1. SrMg<sub>5</sub> in P6/mmm: r2SCAN formation energy per atom -0.05 eV per atom
2. Cu2ZnSnS4 in I-4: HSE06+D3 formation energy per atom -0.58 eV per atom [observed: formation enthalpy -467.6 kJ/mol]
3. Sc<sub>2</sub>GeSe in R-3m: r2SCAN formation energy per atom -1.43 eV per atom
4. potassium sulfocyanide in Pnma: r2SCAN formation energy per atom -0.51 eV per atom [observed: KSCN (Pbcm): formation enthalpy -200.2 kJ/mol (298 K)]
5. Ca1 Cl4 Mn1 in P2/c: r²SCAN+U+rVV10 formation energy per atom -2.17 eV per atom
6. Ba<sub>2</sub>Ca(BO<sub>3</sub>)<sub>2</sub> in C2/m: r2SCAN formation energy per atom -3.10 eV per atom
7. Pd<sub>3</sub>Sb in Pmma: r2SCAN formation energy per atom -0.39 eV per atom
8. Zn<sub>2</sub>SnSiN<sub>4</sub> in Pmn2<sub>1</sub>: r²SCAN+rVV10 formation energy per atom -0.57 eV per atom
9. RbYTe<sub>2</sub> in P6<sub>3</sub>/mmc: r²SCAN+rVV10 formation energy per atom -1.66 eV per atom
10. BaPd<sub>5</sub>Si<sub>2</sub> in Immm: r2SCAN formation energy per atom -0.70 eV per atom
11. CuMgInTe3 in P-4: r2SCAN formation energy per atom -0.58 eV per atom
12. LaO(O<sub>2</sub>) in Cmcm: r2SCAN formation energy per atom -2.30 eV per atom